First-principles data

Calculations on Al2In2PAs3 (space group C2/m) with r2SCAN yield a volume of 20.0 Å³ per atom.
With r2SCAN, we obtain for zirconium dialuminide (space group P6/mmm) (-1.5% [1-100] uniaxial strain) a calculated band gap of 0.00 eV. In experiments on unstrained ZrAl2 (P63/mmc), the band gap is 0 eV (a metal, no gap).
Calculations on ordered Ba0.5Sr0.5SeO3 (space group R-3) with HISS yield an elastic Debye temperature of 278.3 K.
Calculations on CaThI2Br4 (space group C2) with TASK (remark: doubtful) yield a hole mass (harmonic mean over directions) of 3.067 m_e.
Calculations on NbRuSi2 (space group P4/nmm) with HSE06 yield a volume of 14.8 Å³ per atom.
Calculations on ZrOHI (space group R-3m) (pressurized to 4 GPa) with rVV10 (remark: without LO-TO splitting) yield a highest zone-center phonon frequency of 1254 cm⁻¹.
Calculations on Ga2AlB2N5 (space group R3m) with LDA yield a mean electron effective mass of 0.43 electron masses.
Calculations on ordered Sn1.25Si0.75C (space group P3m1) with SCAN+rVV10 yield a density of states within about 0.4 eV of the Fermi level of 0.260 states/eV per atom.
Calculations on Nb3Te4 (space group P6_3/m) with PBEsol yield a volume of 25.3 Å³ per atom. In the lab, it shows a volume of 25.69 Å³/atom (diffraction).
With rVV10, we obtain for H2AsPZrO6 (space group P3) a shear modulus (Hill average) of 25.97 GPa, a Young's modulus (Hill average) of 60.90 GPa, a highest zone-centre vibration of the computed cell of 2486 cm⁻¹, an energy of mixing from H2P2ZrO6 and H2As2ZrO6 in the P-3 structure of 5.077 meV/atom and a Poisson's ratio (Hill average) of 0.172.
Calculations on BaBeAsH (space group P3m1) with HSE06 yield a calculated band gap of 2.13 eV.
Calculations on Pb4Zn2Se5Te (space group P-3m1) with LDA yield a density of states within about 0.4 eV of the Fermi level of 0.100 states/eV per atom.
With PBEsol, we obtain for ScAgSe2 (space group P3m1) (remark: without LO-TO splitting) a highest zone-center phonon frequency of 259 cm⁻¹.
Calculations on ScBiS3 (space group R3c) (+0.8% uniaxial strain along [1-100]) with PET-OMAD-S (machine-learned potential) yield a lowest optical phonon at the zone centre (negative if imaginary) of 56.35 cm⁻¹.
With HISS, we obtain for Ba4Co2Ag2CN (space group I4/mmm) a density of states within about 0.4 eV of the Fermi level of 0.358 states/eV per atom.
With CAM-B3LYP, we obtain for Ba2LiAuO4 (space group P4/mmm) an elastic Debye temperature of 249.5 K.
With HSE06, we obtain for BaMgAsBr (space group P4/nmm) ((110) biaxial strain, ε = -2%) a calculated band gap of 1.75 eV.
With LC-ωPBE, we obtain for ordered Sc0.5Al0.5N (space group P-4m2) ((001) biaxial strain, ε = -2%) a calculated band gap of 8.59 eV.
With optB88-vdW, we obtain for ordered Mg0.75Cd0.25Te (space group P-43m) a lowest optical phonon at the zone centre (negative if imaginary) of 46.41 cm⁻¹.
With r2SCAN, we obtain for Zr2Ta3Ir (space group R-3m) a resistivity at 300 K of 18.2 μΩ cm.
Calculations on GaBF4 (space group I-42m) with r2SCAN yield a hole mass (harmonic mean over directions) of 3.077 m_e.
Calculations on ordered LiSn0.5Ge0.5SeS (space group Cm) with PBEsol yield a bulk modulus of 27 GPa.
With rev-vdW-DF2, we obtain for Hf2PdAg (space group P4/mmm) an elastic constant C11 of 135.8 GPa, an elastic constant C12 of 146.4 GPa, an elastic constant C13 of 128.8 GPa, an elastic constant C33 of 154.4 GPa and an elastic constant C44 of 35.57 GPa.
With PBEsol, we obtain for Pt3Si (space group Pm-3m) a density of states within about 0.2 eV of the Fermi level of 0.365 states/eV per atom and a mean Fermi velocity of 3.285 10⁵ m/s.
With r2SCAN, we obtain for SrBe2N2 (space group I4/mcm) a bulk modulus of 113 GPa.
Calculations on ordered Ge0.5SiSn0.5PbC2 (space group P1) (+1% [001] uniaxial strain) with DD-PBE0 yield a calculated smallest direct gap of 0.899 eV.
Calculations on Sc5Ga3N8 (space group Immm) with PBEsol yield a lowest optical phonon at the zone centre (negative if imaginary) of 70.46 cm⁻¹.
Calculations on vanadium digermanide (space group Fddd) with r2SCAN+rVV10 yield a volume of 14.4 Å³ per atom.
With PBEsol, we obtain for BaPdZn2 (space group R-3m) an elastic constant C13 of 25.39 GPa, an elastic constant C33 of 74.16 GPa, an elastic constant C44 of 10.27 GPa, a Poisson's ratio (Hill average) of 0.362, a longitudinal speed of sound in a polycrystal of 3.381 km/s and a transverse speed of sound in a polycrystal of 1.571 km/s.
Calculations on SrBi2Ga2O7 (space group R32) with MACE-MPA-0 (machine-learned potential) yield a lowest optical phonon at the zone centre (negative if imaginary) of -93.58 cm⁻¹.
With PBEsol, we obtain for Al3BN3P (space group P3m1) a formation energy of -1.13 eV per atom.
Calculations on Ge2Si2C (space group R3m) (+2.4% (0001) biaxial strain, out-of-plane dimension fixed) with TM yield a calculated band gap of 0.00 eV.